Simulation summary

Calculations on HfZrTa2N2 [Imma, #74] with r2SCAN+SOC yield a density of states within about 0.4 eV of the Fermi level of 0.424 states/eV per atom and an energy of mixing from ZrTaN and HfTaN in the P4/nmm structure of 1.318 meV/atom.
With r2SCAN, we obtain for YLu3Co4 [Cm, #8] a density of states within about 0.4 eV of the Fermi level of 1.011 states/eV per atom, a highest zone-centre vibration of the computed cell of 287.6 cm⁻¹ and an energy of mixing from YCo and LuCo in the Cmcm structure of 3.244 meV/atom.
With HSE06, we obtain for AlB2-type magnesium diboride a density of states within about 0.4 eV of the Fermi level of 0.191 states/eV per atom.
Calculations on W10CuAg [Immm] with r2SCAN+SOC yield a density of states within about 0.4 eV of the Fermi level of 0.693 states/eV per atom.
With PBEsol+SOC, we obtain for CaNi4O8 [R-3m, #166] (under uniaxial strain of -1.5% in the [0001] direction, other dimensions fixed) a density of states within about 0.4 eV of the Fermi level of 0.578 states/eV per atom, a largest spin moment on one atom of 1.289 μB and a largest orbital moment on one atom, in size of 0.097 μB.
Calculations on MgSc2In3 [P2/m, #10] with HISS yield a density of states within about 0.4 eV of the Fermi level of 0.462 states/eV per atom.
With HSE12s+SOC, we obtain for TaW4Mo [Pm, #6] a density of states within about 0.4 eV of the Fermi level of 0.307 states/eV per atom.
Calculations on YCuAg3Zn2 [Fmm2, #42] with AM05 yield a density of states within about 0.4 eV of the Fermi level of 0.431 states/eV per atom.
With r2SCAN, we obtain for Sr4Pd3PtAs4 [C2, #5] a density of states within about 0.4 eV of the Fermi level of 0.413 states/eV per atom, a highest zone-centre vibration of the computed cell of 214.9 cm⁻¹ and an energy of mixing from SrPtAs and SrPdAs in the I41md structure of -1.836 meV/atom.
Calculations on PtZnAu2 [I4/mmm] with r2SCAN+rVV10+SOC yield a density of states within about 0.4 eV of the Fermi level of 0.319 states/eV per atom.
Calculations on Ta4Ni5Ir3 [C2/m, #12] with LDA (VWN) yield a density of states within about 0.4 eV of the Fermi level of 0.839 states/eV per atom.
Calculations on VMnSe2 [P-4m2, #115] with LDA yield a density of states within about 0.4 eV of the Fermi level of 0.550 states/eV per atom and a largest spin moment on one atom of 1.718 μB.
With HSE06, we obtain for V10InGa [C2/m, #12] (-1% (100) biaxial strain) a density of states within about 0.4 eV of the Fermi level of 0.539 states/eV per atom, an energy relative to the unstrained cell of 2.960 meV/atom and a mean in-plane stress, positive in tension of -3.538 GPa.
Calculations on FeRuCuAl3 [I4/mmm, #139] with PBEsol yield a density of states within about 0.4 eV of the Fermi level of 0.702 states/eV per atom, a shear modulus (Hill average) of 96.75 GPa, a Young's modulus (Hill average) of 245.1 GPa, a highest zone-centre vibration of the computed cell of 377.7 cm⁻¹, an energy of mixing from Fe2CuAl3 and Ru2CuAl3 in the P4/mmm structure of 17.62 meV/atom and a Poisson's ratio (Hill average) of 0.266.
With PBEsol, we obtain for Rh3Pt3Au2Zn4 [I4/mmm] (-2.4% uniaxial strain along [001], other dimensions held) a density of states within about 0.4 eV of the Fermi level of 0.699 states/eV per atom, an energy relative to the unstrained cell of 6.315 meV/atom and a uniaxial stress, positive in tension of -6.059 GPa.
Calculations on LaNiPdAs2 [F222] with HISS+SOC yield a density of states within about 0.4 eV of the Fermi level of 0.249 states/eV per atom and an energy of mixing from LaNi2As2 and LaPd2As2 in the I4/mmm structure of 43.80 meV/atom.
With HISS, we obtain for Pt2RhAuZn2 [I4/mmm, #139] (remark: doubtful: it relaxed to a cell whose proportions differ from the given one's by over 8%) a density of states within about 0.4 eV of the Fermi level of 0.313 states/eV per atom and an energy of mixing from Pt3AuZn2 and Rh3AuZn2 in the P4/mmm structure of 2.676 meV/atom.
With r2SCAN-L, we obtain for TaNbWMn [Imm2] a density of states within about 0.4 eV of the Fermi level of 0.656 states/eV per atom.
Calculations on Nb4AsP3 [Cm] with HSE06 yield a density of states within about 0.4 eV of the Fermi level of 0.152 states/eV per atom.
With HISS, we obtain for Mg6NiPtPd4 [I4/mmm, #139] a density of states within about 0.4 eV of the Fermi level of 0.233 states/eV per atom.
Calculations on W8AlB3 [P422, #89] with PBEsol yield a density of states within about 0.4 eV of the Fermi level of 0.584 states/eV per atom, a shear modulus (Hill average) of 146.5 GPa, a Young's modulus (Hill average) of 380.7 GPa, a highest zone-centre vibration of the computed cell of 586.1 cm⁻¹, a Poisson's ratio (Hill average) of 0.299 and a longitudinal speed of sound in a polycrystal of 5.569 km/s.
Calculations on IrAl [P4/mmm] with r2SCAN yield a density of states within about 0.4 eV of the Fermi level of 0.323 states/eV per atom.
With r2SCAN+SOC, we obtain for Cu2CdSnSe2Te2 [Fmm2, #42] a density of states within about 0.4 eV of the Fermi level of 0.105 states/eV per atom.
With MS-B86bl, we obtain for FeAl [Pm-3m] a density of states within about 0.4 eV of the Fermi level of 1.083 states/eV per atom, a spin polarisation near the Fermi level of -71.73 % and a largest spin moment on one atom of 0.695 μB. Experimentally, it has an ordered moment of 0 μB (for Fe).